Simulation summary

formula, space group, system, functional, remark, calculated smallest direct gap [eV], measured
gallium aluminum arsenide Ga₇Al₄As₁₁, "P3m1, #156", -, HSE06, -, 1.61, -
FeTaO₄ (iron(III) tantalate), "Cm, #8", -, HSE06, -, 3.51, -
GeIn₂Te₄, "P1̄, #2", -, r2SCAN+rVV10, -, 0.75, -
NiAs-type manganese selenide, -, -, HSE06, -, 2.65, MnSe (F-43m): band gap = 3.4 eV (film)
O₂P₂Sr₅, "P4/nmm, #129", -, r²SCAN, -, 1.59, -
BInMnO₅, "P2₁/c, #14", -, r2SCAN+U, -, 1.13, -
erbium gallium nitride Er₂Ga₃N₅, "Pmn2₁, #31", no spin, r²SCAN, 4f levels left out, 0.88, -
AlSbO₄ (aluminum antimonate), "Cmmm, #65", -, HSE06, -, 3.82, -